First-principles data

Compound	Symmetry	System	Theory	Remark	Theoretical smallest direct gap [eV]	lab value
InGaAlP3	Imm2, no. 44	-1% (001) biaxial strain	DFT-LDA	-	1.208	-
CsCu3S2	P-3m1	-4.5% uniaxial strain along [1-100], other dimensions held	PBE+D3+SOC	-	1.739	-
scandium orthoniobate (ScNbO4)	P-4m2, no. 115	at 6 GPa	GW (G0W0 from PBE)	-	3.284	ScNbO4 (P2/c): optical gap 4.8 eV (from a fit with excitons, not a Tauc plot, at room temperature, by diffuse reflectance, on a powder)
sphalerite-type cadmium(II) telluride	-	under uniaxial strain of +2.4% in the [110] direction	GLLB-SC	-	1.230	unstrained CdTe (zinc blende, F-43m): band gap 1.5 eV
SnGeSb4Se8	-	ultrathin sheet	HSE06 hybrid DFT	doubtful: the step to a band edge, which was taken from another method's bands, may not hold here	0.496	-
Sc3Ga2AlN6	P3m1	+1.5% biaxial strain in the (0001) plane	HSE06 hybrid DFT	-	3.590	-
willemite-II Si3N4	I-43d	at 8 GPa	PBE0@PBE	-	6.532	Si3N4 (c (cubic), Fd-3m) at ambient pressure: band gap 4.8 eV
zinc monoselenide (ZnSe)	P4/nmm, no. 129	-	r2SCAN+D3(BJ)	-	2.093	ZnSe (cubic, F-43m): band gap 2.6 eV
LaLuCO	R3m, no. 160	under uniaxial strain of +3% in the [0001] direction	LDA (VWN)	doubtful: the gap is so narrow that the bands may be crossed or inverted	0.166	-
ordered Mg0.5Zn0.5O	R3m, no. 160	-1.2% (0001) biaxial strain	TPSS	-	1.726	Mg0.5Zn0.5O (alloy, P63mc): band gap 4.5 eV (film)
arsenious sulfide (As2S3)	-	ultrathin sheet, keeping the As2Se3 lattice	revPBE+D3	-	0.737	-
cubic BaZrO3	Pm-3m	started as Amm2	HSE06@PBE	-	5.295	smallest direct gap 4.89 eV (cubic perovskite, UV-visible transmittance)
Cs2Ge2Cl3Br3	P-4m2	-	HSE06@PBE	-	0.975	-
CdZn3SO3	Pm, no. 6	-0.75% (001) biaxial strain	HSE06@PBE	-	1.455	-
TaNbO5	P2/m, no. 10	-	HSE06@PBE	-	4.577	-
MoSSe	-	ultrathin sheet	DFT (PBE)	-	1.581	-
Bi2SeTe2	-	ultrathin sheet, uniaxially strained in-plane by -2%, normal to a shortest lattice vector	HSE06@PBE	-	1.710	-
MgZn2O3	P3m1, no. 156	at 16 GPa	GW (G0W0 from PBE)	-	3.057	MgZn2O3 (alloy, P63mc): band gap 3.99 eV (film, optical transmission)
MoSTe	R3m, no. 160	-	r2SCAN+D3(BJ)	-	1.463	-
ScAlO3	R32	-	DFT-LDA	-	4.418	-
Li8PbO6	R-3	at 2.5 GPa	HSE06@PBE	-	4.384	-
LaSb5O12	R-3m, no. 166	+2.4% biaxial strain parallel to (0001), zero out-of-plane strain	HSEsol	-	4.349	-
magnesium germanium nitride (MgGeN2)	P3m1, no. 156	-	PBE+D3	-	0.181	MgGeN2 (Pna21): band gap 4.28 eV (film, optical transmittance)
LiF2H	R-3m, no. 166	+2% biaxial strain parallel to (0001), zero out-of-plane strain	PBE0@PBE	-	10.90	-